Computed values

[PBE+D3(BJ)] rock-salt lithium hydride: mean electronic relative permittivity = 4.530; vs lab value: electronic permittivity 3.6 (NaCl type, infrared reflectivity oscillator fit)
[HSE06@PBE] (10-10) w-boron nitride surface [P6₃mc], 13.2 Å thin film: calculated smallest direct gap = 6.215 eV; vs lab value: BN (hexagonal (h-BN), P63/mmc): smallest direct gap 6.4 eV (film, 300 K, photocurrent spectroscopy)
[GGA-PBE] (110) TiVGe₂Si₂ surface [F222], 4.2 Å thin film: mean distance to the nearest neighbour = 2.529 Å, distance between the film's outermost nuclei = 3.017 Å, shortest distance between two atoms = 2.475 Å
[SCAN] tetragonal lead titanium oxide, N_O defect (1-fold site), 16.7% N substitution (remark: doubtful): net spin moment of the cell = 0.913 μB